When a free-standing 2D crystal of monoclinic Ta3WSe8 [Cm] (1L) is calculated with PET-OMAD-S (machine-learned potential) (remark: doubtful: it includes the strain energy of another functional's geometry), the formation energy is -0.76 eV per atom. When cubic HoCu2In [Fm-3m] is calculated with DFT-PBEsol, the formation energy is -0.29 eV per atom. When H2MnOCl2 [Pnma] is calculated with DFT-HSE06, the formation energy is -1.36 eV per atom. When it is measured, the formation enthalpy is -789.6 kJ/mol, or -1.364 eV/atom (298 K, quoted from the National Bureau of Standards tables). We ran DFT-r2SCAN on trigonal Sc3AsS2 [P-3m1] and found that its formation energy is -1.98 eV per atom. When monoclinic TaPt2S3Se3 [Cm] is calculated with SCAN+rVV10 (remark: doubtful: it includes the strain energy of another functional's geometry), the formation energy is -0.61 eV per atom. When Ga6P5Sb [Cm] is calculated with r2SCAN+rVV10, the formation energy is -0.29 eV per atom. When rhombohedral ZrAuCuNi3 [R3m] is calculated with SevenNet-0 (machine-learned potential), the formation energy is -0.38 eV per atom. We ran vdW-DF-cx on monoclinic Al4Te3S3 [Cm] (remark: doubtful: it includes the strain energy of another functional's geometry) and found that its formation energy is -0.81 eV per atom. When hexagonal Y3PtIn5 [P-62m] is calculated with r2SCAN+SOC (remark: doubtful: it includes the strain energy of another functional's geometry), the formation energy is -0.80 eV per atom. When hexagonal Y2Fe3Al [P63/mmc] is calculated with MACE-MPA-0 (machine-learned potential), the formation energy is -0.18 eV per atom. We ran rVV10 on hexagonal TiW2NbSe8 [P-6m2] and found that its formation energy is -0.66 eV per atom. We ran DFT-PBEsol on tetragonal BaGaSbF [P4/nmm] and found that its formation energy is -1.75 eV per atom. When orthorhombic Mg4SiGeO8 [Pmc21] is calculated with OFR2 (remark: doubtful: it includes the strain energy of another functional's geometry), the formation energy is -2.62 eV per atom. We ran DFT-PBEsol on tetragonal YNi2Zn4 [P42/mnm] and found that its formation energy is -0.34 eV per atom. We ran DFT-r2SCAN on CaZnSn [F-43m] and found that its formation energy is -0.52 eV per atom. When orthorhombic Ag2La4HgSn [Pmmm] is calculated with DFT-r2SCAN, the formation energy is -0.49 eV per atom. We ran DFT-r2SCAN on tetragonal Zr2TiFe2Cu [I4/mmm] and found that its formation energy is -0.04 eV per atom. We ran DFT-r2SCAN on PbAl2TiO6 [C2/c] and found that its formation energy is -2.82 eV per atom. When hexagonal RbZnP [P-6m2] is calculated with DFT-PBEsol, the formation energy is -0.42 eV per atom. When KGaH2 [Cmcm] is calculated with WC (remark: doubtful: it includes the strain energy of another functional's geometry), the formation energy is -0.20 eV per atom. We ran DFT-HSE06 on SrPt2Zn4 [P42/mnm] (remark: doubtful: it includes the strain energy of another functional's geometry) and found that its formation energy is -0.64 eV per atom. When orthorhombic IrSbTe [Pca21] is calculated with MACE-MPA-0 (machine-learned potential), the formation energy is -0.42 eV per atom. We ran r2SCAN+D3(BJ) on monoclinic BaSrBi4O8 [Cm] and found that its formation energy is -1.90 eV per atom. When ZrMnZn3Cu [R3m] is calculated with DFT (LDA), the formation energy is -0.12 eV per atom. We ran optPBE-vdW on monoclinic Bi2Sb3GaTe9 [Cm] (remark: doubtful: it includes the strain energy of another functional's geometry) and found that its formation energy is -0.15 eV per atom. When monoclinic Pt7Ag5 [P2/m] is calculated with DFT-HSE06 (remark: doubtful: it includes the strain energy of another functional's geometry), the formation energy is 0.01 eV per atom. When NbNi3 [P63/mmc] is calculated with RPA@r2SCAN, the formation energy is -0.26 eV per atom. In experiments on NbNi3 (Pmmn), the formation enthalpy is -127.2 kJ/mol (powder, calorimetry). We ran r2SCAN+SOC on monoclinic Ta5Mo3 [C2/m] (remark: doubtful: it includes the strain energy of another functional's geometry) and found that its formation energy is -0.16 eV per atom. When monoclinic Ca3Pd2As4 [C2/m] is calculated with DFT-r2SCAN, the formation energy is -1.01 eV per atom. When monoclinic MgBe2Te3 [Cc] is calculated with PBEsol+D3(BJ) (remark: doubtful: it includes the strain energy of another functional's geometry), the formation energy is -0.40 eV per atom. When rhombohedral Ga7Te10 [R32] is calculated with optB86b-vdW (remark: doubtful: it includes the strain energy of another functional's geometry), the formation energy is -0.29 eV per atom. Experimentally, it has a formation enthalpy of -958 kJ/mol, or -0.584 eV per atom (relying on a tabulated enthalpy of Ga₂Te₃, at 298 K, by the electromotive force method). We ran DFT-r2SCAN on monoclinic Ta4Nb2V [P21/m] (remark: doubtful: it includes the strain energy of another functional's geometry) and found that its formation energy is 0.04 eV per atom.